First-principles data

At the PBE0@PBE level, the (11-20) surface of LaYO3 (P3m1) (3.8 Å film) shows an electron affinity χ of 0.90 eV.
At the r2SCAN+D3(BJ) level, a two-dimensional structure of ZrSSe (P3m1) (2-layer-thick film) (remark: doubtful) shows an electron affinity χ of 5.13 eV.
According to DFT (PBE), the (11-20) surface of SnSi2Ge3 (P3m1) (8.1 Å layer with hydrogen surface passivation) has an electron affinity χ of 3.38 eV.
At the DFT (PBEsol) level, the (001) surface of MgSiO3 (C2/m) (16.5 Å film) shows an electron affinity χ of 3.31 eV.
When GeSe (Pnma) is measured, the electron affinity is 4.27 eV (ionisation energy less the band gap). At the HSE06@PBE level, a two-dimensional structure of α-germanium(II) selenide (Pnma) (2-layer-thick film) shows an electron affinity χ of 3.33 eV.
At the r2SCAN meta-GGA level, the (11-20) surface of ordered Ga0.8Al0.2P (R3m) (7.7-Å-thick slab) shows an electron affinity χ of 4.20 eV.
According to WC, a sheet of Zr2Pt2SeS7 (remark: doubtful) has an electron affinity χ of 5.25 eV.
At the MS2 level, the (100) surface of GeSiO4 (P21) (4.3 Å film) shows an electron affinity χ of 3.77 eV.